Computed values

Sb₂OSe₂ in #129 was studied in PBE+D3(BJ), where its formation energy equals -0.58 eV/atom.
WReO₆ (tungsten rhenium oxide) in #123 was studied in revPBE, where its elastic Debye temperature equals 585.1 K.
intermetallic Ti₂NiCu in #11 was studied in DFT (LDA) (remark: without LO-TO splitting), where its highest zone-center phonon equals 325 cm-1.
Within PBEsol+SOC, L12 TiPd₃ is found to have a mean Fermi velocity of 2.376 10⁵ m/s.
hcp Ag in P63/mmc (-3% biaxial strain in the (0001) plane, other dimensions held) was studied in revPBE+D3(BJ), where its mean Fermi velocity equals 13.40 10⁵ m/s and its mean in-plane stress, positive in tension equals -10.12 GPa.
intermetallic Al₂Rh in #123 was studied in DFT-PBEsol, where its density of states within about 0.4 eV of the Fermi level equals 0.379 states/eV per atom.
intermetallic CoCu in #25 was studied in DFT-PBEsol, where its formation energy equals 0.15 eV/atom.
When WSSe (Janus 2H-type monolayer, P3m1) is measured, the highest zone-centre phonon is 420 cm⁻¹ (monolayer, 298 K, Raman). WSSe in #187 was studied in PBE+D3(BJ) (remark: without LO-TO splitting), where its highest zone-center phonon equals 424 cm-1.
Within DFT-PBEsol, intermetallic LaPb₃ in #221 (cell parameters taken from LaSn₃) is found to have a bulk modulus of 84 GPa.
Within SevenNet-0 (machine-learned potential), Mg2Zn3O5 in Cm (-1% biaxial strain in the (001) plane) is found to have a volume of 12.3 Å³/atom.
Within HSE06@PBE, LuTlPI in #160 is found to have a calculated smallest direct gap of 3.028 eV.
Pb3SiGe4 in P3m1 was studied in SevenNet-0 (machine-learned potential), where its volume equals 28.0 Å³/atom.